W5Mn2B6 (Amm2)
functional: DFT (r2SCAN)
shear modulus: 191 GPa
Young's modulus: 468 GPa

orthorhombic CaBiFeB2O7 (Cmm2)
functional: DFT (r2SCAN)
shear modulus: 62 GPa
Young's modulus: 162 GPa

orthorhombic copper(II) oxide (CuO) (Cccm)
functional: DFT (r2SCAN)
shear modulus: 32 GPa
Young's modulus: 90 GPa
experiment: CuO (C2/c): shear modulus = 47 GPa (polycrystal, measured elastic data extrapolated to full density), Young's modulus = 125 GPa (polycrystal, measured elastic data extrapolated to full density)

monoclinic Th4CoPd14In intermetallic (C2/m)
functional: DFT-PBEsol
shear modulus: 59 GPa
Young's modulus: 158 GPa

Cu3Ti2Ta2O12 (C2/m)
functional: r2SCAN+U
shear modulus: 116 GPa
Young's modulus: 299 GPa

Nd5Co7BH9 (P4/nmm)
functional: DFT (r2SCAN)
shear modulus: 53 GPa
Young's modulus: 134 GPa

orthorhombic molybdenum nickel silicide (Mo4Ni3Si5) (Amm2)
functional: DFT (r2SCAN)
shear modulus: 120 GPa
Young's modulus: 311 GPa

NiV2O5 (C2/c)
functional: r2SCAN+U
shear modulus: 67 GPa
Young's modulus: 174 GPa

VBe3 (Pm-3m)
functional: DFT (r2SCAN)
shear modulus: 125 GPa
Young's modulus: 295 GPa

rhombohedral titanium(IV) selenide (TiSe2) (R3m)
functional: r2SCAN+rVV10
shear modulus: 24 GPa
Young's modulus: 59 GPa

rock salt manganese mononitride
functional: DFT (r2SCAN)
shear modulus: 130 GPa
Young's modulus: 322 GPa

Mn2CoNi2 (C2/m)
functional: DFT (r2SCAN)
shear modulus: 76 GPa
Young's modulus: 195 GPa

cubic CoNi3Al4 intermetallic (Im-3m)
functional: DFT (r2SCAN)
shear modulus: 97 GPa
Young's modulus: 246 GPa

tetragonal Zn4SbSe2Br (I-42m)
functional: DFT (r2SCAN)
shear modulus: 21 GPa
Young's modulus: 54 GPa

trigonal BiGeSbO6 (P312)
functional: DFT (r2SCAN)
shear modulus: 75 GPa
Young's modulus: 193 GPa

triclinic EuYBiAuO6 (P1)
functional: DFT (r2SCAN)
shear modulus: 44.7 GPa
Young's modulus: 119 GPa